Computed values

SiBr₃ (space group R3̄) | SevenNet-l3i5+D3(BJ) (machine-learned potential) | mean atomic volume 33.9 Å³/atom; vs experiment: SiBr3 (C2/m): volume 33.76 Å³/atom (173 K, diffraction)
Zr₄Hf₂B₃C (space group C2) | PET-OMAD-S (machine-learned potential) | mean atomic volume 16.3 Å³/atom
Ga₂ZnMgBa (space group I4̄m2), +2% uniaxial deformation along [110] | PBEsol+D3(BJ) | mean atomic volume 22.1 Å³/atom
AlAgZr (space group I4mm) | OFR2 | mean atomic volume 17.9 Å³/atom
Pt₂TiSc (space group Pmma) | SevenNet-l3i5 (machine-learned potential) | mean atomic volume 16.9 Å³/atom
La₃KCs₂Te₆ (space group C2/m) | PET-MAD-S 1.6 (machine-learned potential) | mean atomic volume 42.2 Å³/atom
Ge₃Si₇ (space group Imm2), +0.5% uniaxial deformation along [010] | r²SCAN+rVV10 | mean atomic volume 20.8 Å³/atom
SiGe (space group R-3m), +3% biaxial strain in the (11-20) plane | WC | mean atomic volume 22.8 Å³/atom